PET-MAD-S 1.6 (machine-learned potential) run on Ag2MgHgF6 [R-3, no. 148] (remark: without LO-TO splitting) finished: top zone-centre optical mode = 469 cm^-1
r²SCAN+D3(BJ)-ATM run on SrCu2SiS4 [I-42m, no. 121], +3.6% biaxial strain in the (001) plane (remark: without LO-TO splitting) finished: top zone-centre optical mode = 512 cm^-1
DFT-PBEsol run on B2 TiRu (remark: without LO-TO splitting) finished: top zone-centre optical mode = 230 cm^-1
hybrid DFT (HSE06) run on Tl3SO4F [P-43m, no. 215], on the lattice of Cs3SO4F (remark: without LO-TO splitting) finished: top zone-centre optical mode = 1036 cm^-1
r²SCAN+D3(BJ) run on TaWCSe2 [P3m1] (remark: without LO-TO splitting) finished: top zone-centre optical mode = 634 cm^-1
rVV10 run on Zr3TeSe5 [P31m], on the lattice of Ti3TeSe5 (remark: without LO-TO splitting) finished: top zone-centre optical mode = 260 cm^-1
DFT (LDA) run on beta-HfNBr [R-3m] (remark: without LO-TO splitting) finished: top zone-centre optical mode = 620 cm^-1
vdW-DF-cx run on NbNi2 [Immm, no. 71], +1.2% biaxial strain in the (001) plane (remark: doubtful: the differences between the cells may be largely numerical noise or rounding; without LO-TO splitting) finished: top zone-centre optical mode = 253 cm^-1
DFT (r2SCAN) run on Ba3GeSn2O9 [P-3m1, no. 164], on the lattice of Ba3PbSn2O9 (remark: without LO-TO splitting) finished: top zone-centre optical mode = 640 cm^-1
r²SCAN+D3(BJ)-ATM run on copper aluminum disulfide [P63/mmc, no. 194], -1.2% uniaxial strain along [11-20] (remark: without LO-TO splitting) finished: top zone-centre optical mode = 514 cm^-1; vs measured: unstrained CuAlS2 (I-42d): highest zone-centre phonon 446 cm⁻¹ (single crystal, 300 K, Raman scattering)
DFT (r2SCAN) run on Ba2SrCa7Mg2 [I4mm] (remark: without LO-TO splitting) finished: top zone-centre optical mode = 191 cm^-1
DFT (LDA) run on AgCu2Ga [P4/mmm, no. 123] (remark: doubtful: differences from other cells or methods may come from unequal k-meshes, smearings or other settings; without LO-TO splitting) finished: top zone-centre optical mode = 236 cm^-1
DFT (LDA) run on Rb2PbSe2O8 [R-3m, no. 166] (remark: without LO-TO splitting) finished: top zone-centre optical mode = 876 cm^-1
DFT-PBEsol run on InGa2BSb3P [Cm, no. 8], +1% biaxial strain in the (010) plane (remark: without LO-TO splitting) finished: top zone-centre optical mode = 576 cm^-1
CHGNet 0.3.0 (machine-learned potential) run on ilmenite-type LiNbO3 [R-3] (remark: without LO-TO splitting) finished: top zone-centre optical mode = 715 cm^-1; vs measured: highest zone-centre phonon 738 cm⁻¹ (powder, Raman scattering)
SevenNet-0 (machine-learned potential) run on PtGeSi [P4/nmm] (remark: without LO-TO splitting) finished: top zone-centre optical mode = 312 cm^-1
DFT-PBEsol run on SbTe5 [P2/m], +3% biaxial strain in the (001) plane, other dimensions held (remark: without LO-TO splitting) finished: top zone-centre optical mode = 137 cm^-1
EAM (force field) run on L12 ZrAl3 [Pm-3m] (remark: without LO-TO splitting) finished: top zone-centre optical mode = 261 cm^-1
hybrid DFT (HSE06) run on BaBi2Al2O7 [R32, no. 155], +1.5% biaxial strain in the (0001) plane, other dimensions held (remark: without LO-TO splitting) finished: top zone-centre optical mode = 935 cm^-1
PET-OMat-S (machine-learned potential) run on CdBe4SSe4 [I-4m2, no. 119] (remark: without LO-TO splitting) finished: top zone-centre optical mode = 578 cm^-1
WC run on BaSrAuAg [F-43m, no. 216] (remark: without LO-TO splitting) finished: top zone-centre optical mode = 119 cm^-1
DFT (r2SCAN) run on Cu4AlGaS6 [Cm, no. 8], +1.2% biaxial strain in the (001) plane (remark: without LO-TO splitting) finished: top zone-centre optical mode = 433 cm^-1
SOGGA run on In3Ga2AsSb4 [R3m, no. 160], -2.25% uniaxial strain along [0001] (remark: without LO-TO splitting) finished: top zone-centre optical mode = 244 cm^-1
DFT (r2SCAN) run on PoAlGaO4 [I-4m2] (remark: without LO-TO splitting) finished: top zone-centre optical mode = 815 cm^-1